Computed values

hexagonal copper(II) sulphide by r²SCAN -> reflectance at 589 nm 17.02 %, refractive index at 589 nm 2.312, extinction coefficient at 589 nm 0.419, refractive index at 193 nm 2.061, extinction coefficient at 193 nm 1.312
AgCu2S2O10 in C2/m, no. 12 by optPBE-vdW -> reflectance at 589 nm 10.68 %, refractive index at 589 nm 1.071, extinction coefficient at 589 nm 0.712, refractive index at 193 nm 1.982, extinction coefficient at 193 nm 0.165
Au5AgP in P4/mmm, no. 123 by TASK -> reflectance at 589 nm 66.56 %, refractive index at 589 nm 2.023, extinction coefficient at 589 nm 3.881, refractive index at 193 nm 1.384, extinction coefficient at 193 nm 1.661
Au3InSb2 in Cmcm, no. 63, +2% [100] uniaxial strain by N12 -> reflectance at 589 nm 77.94 %, refractive index at 589 nm 1.757, extinction coefficient at 589 nm 4.925, refractive index at 193 nm 0.899, extinction coefficient at 193 nm 1.828
K2CuAgHf2Te6 in Amm2, no. 38 by GGA-PBEsol -> reflectance at 589 nm 40.53 %, refractive index at 589 nm 3.270, extinction coefficient at 589 nm 1.939, extinction coefficient at 193 nm 2.047
Hf2Ti6SiGe3 in C2 by r²SCAN -> reflectance at 589 nm 52.97 %, refractive index at 589 nm 3.320, extinction coefficient at 589 nm 3.094, refractive index at 193 nm 1.728, extinction coefficient at 193 nm 2.483
Fe5Al3 in Cmmm, no. 65, +0.75% [001] uniaxial strain by r²SCAN (remark: doubtful: it relaxed to a cell whose proportions differ from the given one's by over 8%) -> reflectance at 589 nm 50.27 %, refractive index at 589 nm 3.003, extinction coefficient at 589 nm 2.852, refractive index at 193 nm 1.887, extinction coefficient at 193 nm 2.024
Nb3WC2N2 in P3m1 by DFT-LDA -> reflectance at 589 nm 48.28 %, refractive index at 589 nm 4.546, extinction coefficient at 589 nm 2.099, refractive index at 193 nm 2.195, extinction coefficient at 193 nm 2.357
HfTiP in P-62m, no. 189 by GGA-PBEsol -> reflectance at 589 nm 58.91 %, refractive index at 589 nm 2.769, refractive index at 193 nm 2.131, extinction coefficient at 193 nm 2.109
FePtSe in P-3m1, no. 164, lattice fixed to that of FeNiSe by rev-vdW-DF2 -> reflectance at 589 nm 61.08 %, refractive index at 589 nm 3.238, extinction coefficient at 589 nm 3.913, refractive index at 193 nm 1.775, extinction coefficient at 193 nm 1.998
H4Pb2CuO4I2 in P4mm, no. 99 by evGW@r2SCAN -> reflectance at 589 nm 8.739 %, refractive index at 589 nm 1.839, extinction coefficient at 589 nm 0.000, refractive index at 193 nm 2.213, extinction coefficient at 193 nm 0.059
ScTiRu6B in I-4m2 by GGA-PBEsol -> reflectance at 589 nm 64.30 %, extinction coefficient at 589 nm 4.397, refractive index at 193 nm 1.124, extinction coefficient at 193 nm 2.145
CrRhNi2 in F222, no. 22, ε_biax = +2.4% in the (001) plane, all other strains zero by GGA-PBEsol (remark: doubtful: it relaxed to a cell whose proportions differ from the given one's by over 8%) -> reflectance at 589 nm 73.48 %, refractive index at 589 nm 3.425, extinction coefficient at 589 nm 5.664, refractive index at 193 nm 0.896, extinction coefficient at 193 nm 1.851
Zr2InGe in P4/mmm, no. 123 by GGA-PBEsol -> reflectance at 589 nm 61.38 %, refractive index at 589 nm 2.830, extinction coefficient at 589 nm 3.827, refractive index at 193 nm 1.140, extinction coefficient at 193 nm 2.705
Hf6PtAl2 in P-62m, no. 189, +1.6% [1-100] uniaxial strain by r²SCAN -> reflectance at 589 nm 49.67 %, refractive index at 589 nm 3.812, extinction coefficient at 589 nm 2.672, refractive index at 193 nm 1.622, extinction coefficient at 193 nm 1.944
chalcopyrite CdSnAs2 in I-42d, +1.5% biaxial strain in the (110) plane by r²SCAN -> reflectance at 589 nm 37.40 %, refractive index at 589 nm 3.292, extinction coefficient at 589 nm 1.616, refractive index at 193 nm 1.274, extinction coefficient at 193 nm 2.220 [experiment: unstrained CdSnAs2 (I-42d): refractive index = 3.7 (experimental value quoted from a compilation)]
Ba2RuCoO6 in Fm-3m, no. 225 by r²SCAN (remark: doubtful) -> reflectance at 589 nm 20.05 %, refractive index at 589 nm 2.137, extinction coefficient at 589 nm 0.922, refractive index at 193 nm 1.330, extinction coefficient at 193 nm 0.592
L12 Pd3Sn in Pm-3m, no. 221, (111) in-plane biaxial strain of -3% by GGA-PBEsol -> reflectance at 589 nm 67.41 %, refractive index at 589 nm 3.541, extinction coefficient at 589 nm 4.779, refractive index at 193 nm 1.606, extinction coefficient at 193 nm 1.785
TiTe2 in Cmce by rev-vdW-DF2 -> reflectance at 589 nm 38.10 %, refractive index at 589 nm 2.835, extinction coefficient at 589 nm 1.901, refractive index at 193 nm 1.986, extinction coefficient at 193 nm 1.380
CuAu-ordered copper indium disulfide in P-4m2, no. 115, +1% [110] uniaxial strain by GGA-PBEsol -> reflectance at 589 nm 26.23 %, refractive index at 589 nm 2.833, extinction coefficient at 589 nm 0.819, refractive index at 193 nm 1.808, extinction coefficient at 193 nm 1.770 [experiment: unstrained CuInS2 (chalcopyrite, I-42d): refractive index = 2.6]
SnMoSe4 in C2/m, no. 12 by TASK -> reflectance at 589 nm 26.00 %, refractive index at 589 nm 2.040, extinction coefficient at 589 nm 1.336, refractive index at 193 nm 2.125, extinction coefficient at 193 nm 1.938
In3Ga5N5As3 in Pmm2 by MVS -> reflectance at 589 nm 21.20 %, refractive index at 589 nm 2.687, extinction coefficient at 589 nm 0.213, extinction coefficient at 193 nm 2.141
NiPtAl2 in P4/mmm, no. 123, lattice fixed to that of RhPtAl2 by vdW-DF2 -> reflectance at 589 nm 49.39 %, refractive index at 589 nm 2.437, extinction coefficient at 589 nm 2.729, refractive index at 193 nm 1.607, extinction coefficient at 193 nm 2.167
Cu2SnP2 in I-42d, no. 122 by r²SCAN -> reflectance at 589 nm 47.83 %, refractive index at 589 nm 4.899, extinction coefficient at 589 nm 1.663, refractive index at 193 nm 1.547, extinction coefficient at 193 nm 2.249